According to r2SCAN, SrPtSb (P-6m2) has a formation energy of -1.1 eV/atom.

According to PBE, monoclinic indium gallium aluminum sulfide In2GaAlS6 (Cm) has a formation energy of -0.6 eV/atom.

According to r2SCAN, Fe3Co5Pt8 (Amm2) (remark: doubtful: it includes the strain energy of another functional's geometry) has a formation energy of -0.2 eV/atom.

According to PW91, beta-Si3N4 (P63/m) (remark: doubtful: it includes the strain energy of another functional's geometry) has a formation energy of -1.1 eV/atom. Experiment gives it a formation enthalpy of -828 kJ/mol, or -1.226 eV/atom (powder, 298.15 K, fluorine combustion calorimetry).